At the r2SCAN+D3(BJ) level, HgCaMg2O4 in No. 160 (under 20 GPa pressure) (remark: doubtful) shows an orientationally averaged effective hole mass (harmonic average) of 1.935 m0. At the rSCAN level, ScBN2 in P3m1 shows an orientationally averaged effective hole mass (harmonic average) of 1.168 m0. According to PBE+D3(BJ), O1-NiO2 (-1% equibiaxial strain in (0001)) has a strain perpendicular to the (0001) plane of 0.895 %. At the PET-OMat-S (machine-learned potential) level, InN in F-43m (+2% uniaxial strain along [111]) shows a wavenumber of the lowest-lying optical phonon at the Brillouin zone centre (negative if imaginary) of 421.5 1/cm. According to MACE-MPA-0 (machine-learned potential), SnNaTeSe in R3m (at 8 GPa) has a volume of 24.2 Å³ per atom. At the GGA-PBEsol level, ordered ScMg0.5Cd0.5InO4 in No. 6 shows an E_form of -2.33 eV per atom. According to PBE+D3(BJ), ReNbS2Se2 in No. 156 has a N(E) within ~0.2 eV of EF of 0.739 states/eV per atom, a spin polarization near the Fermi level of 8.79 % and a maximum local spin moment of 0.151 μ_B. At the GGA-PBEsol level, Co3PtSi4 in No. 38 shows a unit-cell edge length a of 3.431 Å, a b-axis length of 5.655 Å, a c of 9.689 Å, a mass density of 8.554 g/cc, an average nearest-neighbor distance of 2.334 Å and a shortest Si–neighbor distance in the first coordination shell of 2.302 Å. According to GGA-PBEsol, NiCoV2Si2 in No. 160 has a N(E) within ~0.2 eV of EF of 0.947 states/eV per atom, a spin polarization near the Fermi level of 53.61 % and a maximum local spin moment of 0.481 μ_B. According to PBE+D3(BJ), WNbS3Se in No. 156 has an E_form of -0.97 eV per atom. At the MACE-MPA-0 (machine-learned potential) level, Ga3P2As in No. 8 (ordered Cm structure) shows a ΔE vs. Imm2 order of 3.763 meV per atom. According to PBE+U, Mn9K2O19 in No. 12 has a unit-cell edge length a of 12.46 Å, a b-axis length of 3.917 Å, a c of 15.14 Å and a conventional-cell β of 105.0 deg. At the r²SCAN level, Bi2Fe2Rb in No. 139 (AFM stacking of FM (110) layers) shows a calculated energy band gap of 0.00 eV. At the GGA-PBE level, MoTiCN in No. 156 (cell parameters taken from ZrMoCN) shows a N(E) within ~0.2 eV of EF of 0.566 states/eV per atom and a mean carrier speed at the Fermi energy of 2.671 10⁵ m/s. At the PBE+SOC level, SrTiO3 in R3m shows an energy per atom referenced to the P4mm structure of -0.38 meV per atom. According to GW (G₀W₀@LDA), macedonite (TiPbO3) (+2% equibiaxial strain in (001)) has a calculated minimum direct band gap of 3.297 eV. At the GGA-PBEsol level, Cu7Co2Fe3 in No. 115 (under 16 GPa pressure) shows a calculated energy band gap of 0.00 eV. At the GGA-PBEsol level, YScO3 in No. 167 shows a unit-cell edge length a of 5.694 Å, a c of 14.75 Å, a mass density of 4.374 g/cc and an average nearest-neighbor distance of 2.010 Å. In experiments on YScO3 (perovskite, Pnma), the density is 4.931 g/cm³ (from unit-cell volume). At the PBE+D3(BJ) level, WMoSe2Te2 in P3m1 shows an orientationally averaged effective hole mass (harmonic average) of 1.035 m0. At the MACE-MPA-0 (machine-learned potential) level, GeS in F-43m (at 2 GPa) shows a volume of 27.6 Å³ per atom. In experiments on GeS (Pnma) at ambient pressure, the volume is 20.48 Å³/atom (diffraction). At the optB88-vdW level, a sheet of ZrS2 shows an E_vac − E_CBM of 5.58 eV. According to PET-OMat-S (machine-learned potential), PbBa2Sb2 in No. 36 has a wavenumber of the lowest-lying optical phonon at the Brillouin zone centre (negative if imaginary) of 34.70 1/cm. At the GGA-PBE level, Sn2InLiAs4 in No. 82 (under 3 GPa pressure) shows a calculated energy band gap of 0.46 eV. According to GGA-PBE, wurtzite BAs in P63mc (+1.2% biaxial strain in the (0001) plane) has a calculated minimum direct band gap of 1.889 eV. In the lab, unstrained BAs (zinc blende, F-43m) shows a smallest direct gap of 4.12 eV (300 K, spectroscopic ellipsometry). According to GGA-PBE, SnAl2 in No. 139 (remark: doubtful) has a N(E) within ~0.2 eV of EF of 0.432 states/eV per atom and a mean carrier speed at the Fermi energy of 12.37 10⁵ m/s. According to LDA, ordered Ta0.5Nb0.5O2 in No. 65 (under 4 GPa pressure) has a volume of 11.5 Å³ per atom. At the GGA-PBE level, TaBiPb2O6 in No. 123 shows an E_form of -1.52 eV per atom. According to GGA-PBE, ZrHf2C3 in No. 63 ((001) plane strained biaxially by -2.4%, remaining dimensions unchanged) has a N(E) within ~0.4 eV of EF of 0.137 states/eV per atom, an E_strained − E_unstrained of 30.68 meV per atom and a mean in-plane stress (negative in compression) of -16.75 GPa. At the LDA level, SbTaAs2F2 in No. 187 shows a N(E) within ~0.2 eV of EF of 0.277 states/eV per atom. At the GGA-PBEsol level, Al2GaIn3N6 in No. 156 (under uniaxial strain of -2% in the [0001] direction) shows an average transverse strain of 0.589 %. According to GGA-PBE, TiB in No. 62 (+6.75% shear deformation between [100] and [001]) has a N(E) within ~0.2 eV of EF of 0.527 states/eV per atom, an E_strained − E_unstrained of 27.20 meV per atom and a tangential stress of 12.00 GPa. At the GGA-PBEsol level, Al2GaB2As5 in No. 44 (under uniaxial strain of -3% in the [100] direction) shows an E_strained − E_unstrained of 8.437 meV per atom and a stress along the uniaxial loading direction (positive for tension) of -4.916 GPa.